We ran HSE06 hybrid DFT on Cd4HgZnS6 [P3m1, no. 156] (on the lattice of Cd4HgZnSe6) (remark: without LO-TO splitting) and found that its ω_max(Γ) is 275 1/cm.
When B5P3NSb [R3m] is calculated with PET-OMat-S (machine-learned potential) (remark: without LO-TO splitting), the ω_max(Γ) is 915 1/cm.
When TaBiO5 [C2/c, no. 15] (on the lattice of VBiO5) is calculated with DFT (PBEsol) (remark: without LO-TO splitting), the ω_max(Γ) is 917 1/cm.
We ran DFT (PBEsol) on Ta2V3Re [R-3m, no. 166] (remark: without LO-TO splitting) and found that its ω_max(Γ) is 425 1/cm.
We ran HSE06 hybrid DFT on NbRh2Al3 [P4/mmm] (remark: without LO-TO splitting) and found that its ω_max(Γ) is 417 1/cm.
When AlB2-type zirconium diboride [P6/mmm, no. 191] is calculated with SOGGA (remark: without LO-TO splitting), the ω_max(Γ) is 802 1/cm.
When Cu3TaS3Te [R3m, no. 160] is calculated with DFT-LDA (remark: without LO-TO splitting), the ω_max(Γ) is 416 1/cm.
When Rb2SnCl6 (Fm-3m) is measured, the highest zone-centre phonon is 318 cm⁻¹ (at room temperature, by Raman spectroscopy, on small crystals). When vacancy-ordered double perovskite Rb2SnCl6 [Fm-3m] is calculated with DFT (PBEsol) (remark: without LO-TO splitting), the ω_max(Γ) is 300 1/cm.
We ran r2SCAN meta-GGA on Al6Si5 [R-3c, no. 167] (-2.4% biaxial strain in the (0001) plane) (remark: without LO-TO splitting) and found that its ω_max(Γ) is 449 1/cm.
We ran PET-MAD-S 1.6 (machine-learned potential) on ordered Ga0.6Al0.4P0.2As0.8 [R3m, no. 160] (on the lattice of In3Al2PAs4) (remark: without LO-TO splitting) and found that its ω_max(Γ) is 335 1/cm.
When CaGaH5 [P2_1, no. 4] (+2% biaxial strain in the (001) plane) is calculated with r2SCAN meta-GGA (remark: without LO-TO splitting), the ω_max(Γ) is 1967 1/cm.
We ran r2SCAN meta-GGA on ZrN [P-62m] (remark: without LO-TO splitting) and found that its ω_max(Γ) is 685 1/cm.
When Ca2In2S5 [P-3m1] (+0.8% biaxial strain in the (0001) plane) is calculated with rVV10 (remark: without LO-TO splitting), the ω_max(Γ) is 388 1/cm.
We ran DFT (PBEsol) on Ga2Al2B3P7 [Imm2, no. 44] (remark: without LO-TO splitting) and found that its ω_max(Γ) is 681 1/cm.
When YAgTe2 [P2/m, no. 10] is calculated with PET-OMat-S+D3(BJ) (machine-learned potential) (remark: without LO-TO splitting), the ω_max(Γ) is 187 1/cm.
We ran HSE06 hybrid DFT on RbVI3 [P6_3/mmc, no. 194] (on the lattice of CsVI3) (remark: without LO-TO splitting) and found that its ω_max(Γ) is 225 1/cm.
We ran DFT (PBEsol) on BaTiN2 [P4/nmm, no. 129] (remark: without LO-TO splitting) and found that its ω_max(Γ) is 787 1/cm.
When SiC (3-layer polytype, F-43m) at ambient pressure is measured, the highest zone-centre phonon is 795 cm⁻¹ (Raman). When silicon carbide [Imm2, no. 44] (at 5 GPa) is calculated with PET-MAD-S 1.6 (machine-learned potential) (remark: without LO-TO splitting), the ω_max(Γ) is 920 1/cm.
We ran r2SCAN meta-GGA on Fr5CuO2Se [P4/mmm] (on the lattice of Fr5CuO2Po) (remark: without LO-TO splitting) and found that its ω_max(Γ) is 592 1/cm.
When ordered Cd0.25Zn0.75Se0.25Te0.75 [Pmm2, no. 25] (on the lattice of MgZn3SeTe3) is calculated with r2SCAN meta-GGA (remark: without LO-TO splitting), the ω_max(Γ) is 204 1/cm.
When thallium(I) orthovanadate [Imm2, no. 44] (+0.75% uniaxial strain along [100]) is calculated with DFT (PBEsol) (remark: without LO-TO splitting), the ω_max(Γ) is 818 1/cm.
We ran HSE06 hybrid DFT on BaAgBSe3 [C2/m, no. 12] (at 6 GPa) (remark: without LO-TO splitting) and found that its ω_max(Γ) is 778 1/cm.
In the lab, unstrained TiO2 (anatase, I41/amd) shows a highest zone-centre phonon of 639 cm⁻¹ (powder, Raman). We ran r2SCAN meta-GGA on anatase titanium dioxide (+2% biaxial strain in the (100) plane) (remark: without LO-TO splitting) and found that its ω_max(Γ) is 650 1/cm.
We ran DFT (PBEsol) on mercury(II) molybdate [C2/c, no. 15] (+0.8% uniaxial strain along [100]) (remark: without LO-TO splitting) and found that its ω_max(Γ) is 908 1/cm.